Computed values

crystal, space group, system, lab value, theory, remark, highest zone-center phonon frequency [cm-1]
AuCuIn2S4, #82, -, -, BEEF-vdW, without LO-TO splitting, 296
ZrPt2Ag, #123, -, -, PET-OMat-S (machine-learned potential), without LO-TO splitting, 210
ordered Sn0.1Ge0.3Si0.6, #119, "-3% [110] uniaxial strain, lateral dimensions fixed", -, DFT (PBEsol), without LO-TO splitting, 484
TaNbCu3Al3, #99, -, -, PET-OMAD-S (machine-learned potential), without LO-TO splitting, 344
SrHfO3, #63, -, -, DFT (PBEsol), without LO-TO splitting, 731
GaB3As3Sb, Cm, -, -, r2SCAN meta-GGA, without LO-TO splitting, 645
Mg4CdZnO6, #164, -1.6% axial strain in the [0001] direction, -, DFT (PBEsol), without LO-TO splitting, 646
AgMnAlTe3, #8, -, -, PET-OMat-S+D3(BJ) (machine-learned potential), not the ground state; without LO-TO splitting, 325
Rb2HgF6, #225, -, -, PET-MAD-S 1.6 (machine-learned potential), without LO-TO splitting, 463
PtRh2Ga, #65, -, -, HSE06 hybrid DFT, without LO-TO splitting, 244
HfSn2S6, #148, -, -, vdW-DF, without LO-TO splitting, 309
27R-SiC, #160, "+2% [0001] uniaxial strain, lateral dimensions fixed", "unstrained SiC (3C (zinc blende), F-43m): highest zone-centre phonon 797.5 cm⁻¹ (292 K, FTIR reflectance)", DFT (PBEsol), without LO-TO splitting, 906
NaZn2AlTe4, #121, -, -, HISS, without LO-TO splitting, 325
TiAuIn2, #123, "-3.6% [001] uniaxial strain, lateral dimensions fixed", -, PET-OMat-S (machine-learned potential), without LO-TO splitting, 229
MgCd3SSe3, #160, +2% (0001) biaxial strain, -, DFT (PBEsol), without LO-TO splitting, 294
Ti2N, #164, shear strain of +3.6% between the [11-20] and [1-100] directions, -, MACE-MPA-0 (machine-learned potential), without LO-TO splitting, 510